We ran GGA-PBE on tetragonal La₂BiF₂Cl in P4mm and found that its ΔH_f is -2.59 eV atom⁻¹.
When trigonal ReWS₂Se₂ in P3m1 (P = 3 GPa) is calculated with rev-vdW-DF2, the density of states N(E) averaged over approximately E_F ± 0.2 eV is 0.435 states/eV per atom.
When In2GaAlAs4 in Pm (+3% biaxial strain in the (100) plane) is calculated with HSE, the computed VBM–CBM gap is 0.49 eV.
When orthorhombic Cu₆AlGe in Pmm2 ((100)-plane biaxial strain: +2%, cell clamped out of plane) is calculated with r²SCAN, the computed VBM–CBM gap is 0.00 eV.
When unstrained RuAs2 (Pnnm) is measured, the band gap is 0.69 eV (powder, temperature-dependent resistivity). When anduoite (RuAs₂) (+1% (001) biaxial strain) is calculated with r²SCAN, the computed VBM–CBM gap is 0.61 eV.
When rhombohedral Li₂TaNbO₆ in R3̄ is calculated with MACE-MPA-0+D3(BJ) (machine-learned potential), the C44 is 106.7 GPa, the Poisson's ratio from the Hill-averaged bulk and shear moduli is 0.231, the longitudinal wave velocity of the polycrystalline aggregate is 6.827 km s⁻¹, the speed of sound (shear waves, polycrystal) is 4.040 km s⁻¹ and the elastic Debye temperature θ_D is 603.2 K.
When monoclinic Ga₃AlAs₄ in Cm (-0.5% (001) biaxial strain) is calculated with GGA-PBEsol (remark: without LO-TO splitting), the highest Γ-point phonon frequency is 361 1/cm.
When Mo3IrO8 in R-3 (-0.8% biaxial strain in the (0001) plane) is calculated with r²SCAN, the density of states N(E) averaged over approximately E_F ± 0.4 eV is 0.217 states/eV per atom, the spin polarisation near the Fermi level is 83.93 % and the maximum local spin moment is 1.073 Bohr magnetons.